Calculations on Cs2Ag2ZrS3Se (P1) with PBEsol yield a static dielectric constant ε_0 of 9.3. With PET-OMat-S (machine-learned potential), we obtain for In3GaN2As2 (Cmm2, No. 35) a lowest ω_opt(Γ) (< 0 if imaginary) of 63.85 1/cm. With HSE06, we obtain for Pt2NiIn (P4/mmm, No. 123) (remark: without LO-TO splitting) a maximum zone-center phonon frequency (no LO-TO splitting) of 196 1/cm. Calculations on CrB-type niobium monoboride (+1.5% (010) biaxial strain) with r2SCAN (remark: without LO-TO splitting) yield a maximum zone-center phonon frequency (no LO-TO splitting) of 553 1/cm. Calculations on CrRh4 (I4/m) with AM05 yield a DOS within ~0.2 eV of E_F of 1.149 states/eV per atom, a spin polarization ratio near the Fermi energy of 7.72 % and a maximum site-projected spin moment of 1.407 Bohr magnetons. With r2SCAN+D3(BJ), we obtain for HP1-silicon disulfide (+2.4% [010] uniaxial strain) a computed direct band gap of 3.664 eV. With HISS, we obtain for germanium dioxide (GeO2) (Pna2_1, No. 33) a lowest ω_opt(Γ) (< 0 if imaginary) of 89.02 1/cm. Calculations on SbGaF6 (R-3, No. 148) with WC yield a V/N of 13.9 Å³ per atom. Calculations on LuPdCuSn (F-43m, No. 216) with PBEsol yield a single-crystal elastic constant C44 of 51.05 GPa, a Hill-averaged Poisson ratio of 0.383, a speed of sound (longitudinal, polycrystalline) of 3.817 km/s, a polycrystalline shear wave velocity of 1.660 km/s and a Θ_D (elastic) of 214.9 K. Calculations on PbCdSn2Se4 (C2/m, No. 12) (+3% (010) biaxial strain) with HSE06 (remark: without LO-TO splitting) yield a maximum zone-center phonon frequency (no LO-TO splitting) of 153 1/cm. With r2SCAN+rVV10, we obtain for Fe2AlGa3 (C2, No. 5) a maximum site-projected spin moment of 2.008 Bohr magnetons. With r2SCAN+SOC, we obtain for Sn2F3Br (Cmcm) a V/N of 21.6 Å³ per atom. Calculations on CdTlN3O6 (R3, No. 146) with PBEsol yield a computed direct band gap of 2.029 eV. With HSE06, we obtain for brownmillerite barium indate a computed direct band gap of 2.192 eV. Experimentally, it has an optical gap of 2.94 eV (at an unstated temperature, by diffuse reflectance spectroscopy, on a polycrystal). Calculations on TaIr2Ga (I4/mmm, No. 139) with PBEsol yield a lowest ω_opt(Γ) (< 0 if imaginary) of 110.9 1/cm. With r2SCAN+D3(BJ), we obtain for ZrTi3P2Se4 (Pm, No. 6) an E_f of -1.36 eV/atom. With vdW-DF-cx, we obtain for Ti3Rh (Fm-3m, No. 225) (remark: not the ground state) a computed electronic band gap of 0.00 eV. With HSE06, we obtain for Ca2SnSb2 (Immm, No. 71) a computed electronic band gap of 0.00 eV. With HSE06, we obtain for CaPdH6 (R-3m, No. 166) an E_f of -0.25 eV/atom. Calculations on Li2HgGeS2Te2 (Fmm2) with HSE06 yield a computed direct band gap of 1.061 eV. With r2SCAN+SOC, we obtain for IST (In3SbTe2) (Immm, No. 71) (at 1 GPa) a DOS within ~0.2 eV of E_F of 0.273 states/eV per atom. Calculations on Sr2AuAg (P4/mmm, No. 123) with r2SCAN yield a V/N of 28.5 Å³ per atom. Calculations on AgAuS (P2_1/m, No. 11) with rVV10 yield an E_f of -0.07 eV/atom. Calculations on Na3InI6 (R-3) with r2SCAN yield a mean electronic dielectric constant ε_∞ of 3.857 and a polarization-averaged long-wavelength refractive index of 1.964.